Simulation summary

| compound | space group | system | functional | cell volume per atom [Å³ per atom] | measured |
|---|---|---|---|---|---|
| PbS3O6 | C2 | - | PBE | 19 | - |
| Zr₂Ta₂Os₇Ga₃ | R3̄m, #166 | - | r2SCAN | 16 | - |
| Mg2B6O11 | C2 | - | r2SCAN0 | 8 | - |
| Cs2TlBiF6 | P-3m1 | - | r2SCAN | 27 | Cs2TlBiF6 (Fm-3m): volume 23.01 Å³/atom (diffraction) |
| BaPb₄WO₈ | P4̄n2, #118 | - | r2SCAN | 20 | - |
| RbAgCuF₆ | C2/c, #15 | - | r2SCAN | 15 | - |
| BaCu₂O₄ | P4₂/mmc, #131 | non-spin-polarized | r2SCAN+rVV10 | 17 | - |
| U₃Sb₂As₃ | I4/mmm, #139 | - | r2SCAN+rVV10 | 25 | - |